Calculated properties

According to DD-RSH-CAM, GaTb4SbS9 [Aea2] (at the r²SCAN equilibrium geometry) (remark: 4f levels left out) has a calculated E_gap of 3.35 eV. When it is measured, the band gap is 2.44 eV (orthorhombic).
According to QSGW with the vertex, wurtzite cadmium sulphide [P6_3mc] (using the r2SCAN-rVV10 relaxed structure) has a calculated E_gap of 2.70 eV. Experimentally, it has a band gap of 2.4 eV (bulk).
At the vdW-DF-cx level, molybdenum diiodide [Cmce] shows a calculated E_gap of 1.64 eV.
At the HSE06+D3 level, GaDy4SbS9 [Aea2] (remark: 4f levels left out) shows a calculated E_gap of 3.03 eV. Experiment gives it a band gap of 2.58 eV (orthorhombic).
According to HISS, minium (lead(II,IV) oxide) (at the r²SCAN equilibrium geometry) has a calculated E_gap of 2.49 eV. In experiments on Pb3O4 (P42/mbc), the band gap is 2.1 eV (n-type).
According to G₀W₀@r2SCAN, plus r2SCAN's shift by spin-orbit coupling, 2H-tungsten diselenide [P6_3/mmc] (using the r2SCAN-rVV10 relaxed structure) has a calculated E_gap of 1.39 eV. Experiment gives it a band gap of 1.2 eV (2H, bulk, indirect).
According to PBE, Pb3(B3O7)(NO3) [Pnma] has a calculated E_gap of 3.10 eV.
At the an optimally tuned hybrid level, terbium scandate [Pnma] (at the r²SCAN equilibrium geometry) (remark: 4f levels left out) shows a calculated E_gap of 7.09 eV. In the lab, TbScO3 (Pnma) shows a band gap of 5.61 eV (film, ellipsometry).
At the revPBE level, marshite (copper iodide) shows a calculated E_gap of 1.11 eV. In the lab, CuI (F-43m) shows a band gap of 3.06 eV (sphalerite, 298 K).
According to HSE06, corrected for spin-orbit coupling, tetragonal thallium indium ditelluride has a calculated E_gap of 0.98 eV. In the lab, TlInTe2 (I4/mcm) shows a band gap of 0.86 eV (indirect).
According to LAK, Mo3Zn2O8 [P6_3mc] has a calculated E_gap of 2.03 eV. When it is measured, the band gap is 1.55 eV (single crystal, photoelectrochemical photocurrent spectrum).
At the G₀W₀@r2SCAN level, orpiment (arsenic(III) sulfide) (using the r2SCAN-rVV10 relaxed structure) shows a calculated E_gap of 3.04 eV. In the lab, it shows a band gap of 2.7 eV (monoclinic alpha (orpiment), optical absorption).
At the rVV10 level, tetragonal barium tungstate shows a calculated E_gap of 4.55 eV.
According to an optimally tuned hybrid with spin-orbit coupling, SrHI3O9 [P2_1/c] (at the r²SCAN equilibrium geometry) has a calculated E_gap of 5.53 eV.
According to revPBE+D3, Ba3Zr2S7 [P42/mnm] has a calculated E_gap of 0.84 eV. Measurements on it find a band gap of 1.28 eV (single crystal, 295 K, photoluminescence peak).
At the r2SCANh level, A15 V3Ge [Pm-3n] shows a calculated E_gap of 0.00 eV. When it is measured, the band gap is 0 eV (a metal, no gap).